Simulation summary

Formula  Symmetry  System  measured  Theory  Remark  Result
Cd2MgS2Se  P3m1  -  -  DFT-PBE  -  density 4.140 g/cm³; mean distance to the nearest neighbour 2.537 Å; lattice constant a 4.200 Å; lattice constant c 10.30 Å; mean distance from the Mg site to its 4 nearest neighbours 2.506 Å
LiInNF  R3m  -  -  PBE+D3  doubtful  hole mass (harmonic mean over directions) 0.389 m_e
CdZn2O3  I-4m2  (001) plane strained biaxially by +1.5%  -  PET-MAD-S 1.6+D3(BJ) (machine-learned potential)  without LO-TO splitting  top optical phonon 514 cm⁻¹
Ga4AlAs5  R3m  at the lattice parameters of Ga4AlP5  -  r²SCAN+rVV10  -  mean electron mass 0.35 electron masses
TaNbCN  P-6m2  (0001) plane strained biaxially by +2%  -  revTPSS  -  density of states within about 0.2 eV of the Fermi level 0.518 states/eV per atom
Al5PAs4  R3m  (0001) plane strained biaxially by +0.5%  -  DFT-PBEsol  -  hole mass (harmonic mean over directions) 0.257 m_e; energy relative to the unstrained cell 0.534 meV/atom; mean in-plane stress, positive in tension 0.806 GPa
GeS  -  sheet, +2.4% biaxial strain in its plane  -  revPBE  -  ionization potential 5.14 eV
MgZn5O6  P3m1  under uniaxial strain of +3% in the [1-100] direction  -  DFT-PBEsol  -  mean transverse strain -1.108 %
Ti3Co3Ge2Si  P-62m  +1% equibiaxial strain in (0001), other strain components zero  -  DFT-PBE  -  net moment 0.10 μB per atom
BiSbTe3  C2  -  -  DFT-HSE06  -  computed band gap 0.35 eV
hexagonal GaP  -  +1.5% uniaxial deformation along [1-100], cell otherwise fixed  GaP (P63mc): band gap 2.19 eV (nanostructure, film, 10 K, photoluminescence excitation)  HSE06@PBE  -  computed band gap 1.98 eV
wurtzite AlN  P63mc  -  formation enthalpy -318 kJ/mol (298 K, Kubaschewski thermochemical tables)  revPBE  doubtful: it includes the strain energy of another functional's geometry  energy of formation -1.28 eV per atom